First-principles data

We ran DFT (r2SCAN) on W$_2$FePt (space group P4/mmm) and found that its volume per atom is 14.6 Å3/atom.
We ran DFT (r2SCAN) on La2CoRu3 (space group R-3m) and found that its volume per atom is 18.4 Å3/atom.
We ran r2SCAN+rVV10 on LiAgIn$_2$Te$_4$ (space group I$\bar{4}$2m) and found that its volume per atom is 32.8 Å3/atom.
When C$_{30}$H$_{22}$N$_8$O$_2$ (space group P$\bar{1}$) is calculated with r2SCAN+rVV10, the volume per atom is 9.5 Å3/atom.
When Hg$_2$ReF$_6$ (space group Cmmm) is calculated with r2SCAN+rVV10, the volume per atom is 16.1 Å3/atom.
We ran r2SCAN+rVV10 on Ba$_3$SrPt$_2$ (space group C2/m) and found that its volume per atom is 42.8 Å3/atom.
Experiment gives Cs2Pt3US6 (Fmmm) a volume of 25.85 Å³/atom (101 K, diffraction). When cesium platinum uranium sulfide (Cs2Pt3US6) (space group Fmmm) is calculated with r2SCAN+rVV10, the volume per atom is 26.0 Å3/atom.
When RhSnTe$_4$ (space group C2/m) is calculated with r2SCAN+rVV10, the volume per atom is 28.1 Å3/atom.
When BaAu$_2$SnSi (space group P4/nmm) is calculated with DFT (r2SCAN), the volume per atom is 23.6 Å3/atom.
We ran DFT (r2SCAN) on Ti$_3$Nb$_3$Sb$_2$ (space group R32) and found that its volume per atom is 18.0 Å3/atom.
We ran DFT (r2SCAN) on Na$_2$CaPaF$_8$ (space group I$\bar{4}$m2) and found that its volume per atom is 13.7 Å3/atom.
When Co2AlSi (space group P4/mmm) is calculated with DFT (r2SCAN), the volume per atom is 10.8 Å3/atom.
We ran DFT (r2SCAN) on Li$_2$AcPO (space group Cmcm) and found that its volume per atom is 16.1 Å3/atom.
We ran DFT (r2SCAN) on MgTi$_2$Sn (space group P4/mmm) and found that its volume per atom is 19.1 Å3/atom.
We ran DFT (r2SCAN) on Y$_2$CuAu (space group Fm$\bar{3}$m) and found that its volume per atom is 22.0 Å3/atom.
We ran DFT (r2SCAN) on V$_4$Mo$_4$Cr (space group I4/mmm) and found that its volume per atom is 14.1 Å3/atom.
When LiPaIr (space group P4/nmm) is calculated with DFT (r2SCAN), the volume per atom is 19.3 Å3/atom.
We ran r2SCAN+rVV10 on AgIBr$_2$ (space group C2/m) and found that its volume per atom is 30.3 Å3/atom.
We ran DFT (r2SCAN) on AgAl$_5$ (space group P$\bar{1}$) and found that its volume per atom is 16.2 Å3/atom.
When Ba$_2$PdIn$_2$ (space group C2/m) is calculated with DFT (r2SCAN), the volume per atom is 33.2 Å3/atom.
We ran r2SCAN+rVV10 on Y$_2$SnTe (space group P4/mmm) and found that its volume per atom is 29.5 Å3/atom.
We ran r2SCAN+rVV10 on RhTe$_5$ (space group Cmmm) and found that its volume per atom is 29.0 Å3/atom.
We ran DFT (r2SCAN) on ScRhAuZn (space group F-43m) and found that its volume per atom is 16.0 Å3/atom.
When MoMnFe$_2$ (space group F$\bar{4}$3m) is calculated with DFT (r2SCAN), the volume per atom is 12.6 Å3/atom.
When VClF (space group C2/m) is calculated with r2SCAN+U+rVV10, the volume per atom is 16.9 Å3/atom.
When Fr$_2$TlBr$_4$ (space group I4/mmm) is calculated with r2SCAN+rVV10, the volume per atom is 42.2 Å3/atom.
When Ba4Fe3O10 (space group I4/mmm) is calculated with r2SCAN+U, the volume per atom is 13.5 Å3/atom.
When AgMgCrCl$_6$ (space group P$\bar{3}$1c) is calculated with r2SCAN+U, the volume per atom is 22.3 Å3/atom.
We ran r2SCAN+rVV10 on C$_{28}$H$_{40}$N$_2$ (space group P$\bar{1}$) and found that its volume per atom is 8.4 Å3/atom.
In the lab, SrZn2 (Imma) shows a volume of 24.28 Å³/atom (diffraction). When SrZn2 (space group I41/amd) is calculated with DFT (r2SCAN), the volume per atom is 25.3 Å3/atom.
We ran DFT (r2SCAN) on Cu15Al4Si (space group P4/mmm) and found that its volume per atom is 12.0 Å3/atom.
We ran r2SCAN+U+rVV10 on Cs3NaTi2Cl9 (space group C2/m) and found that its volume per atom is 27.1 Å3/atom.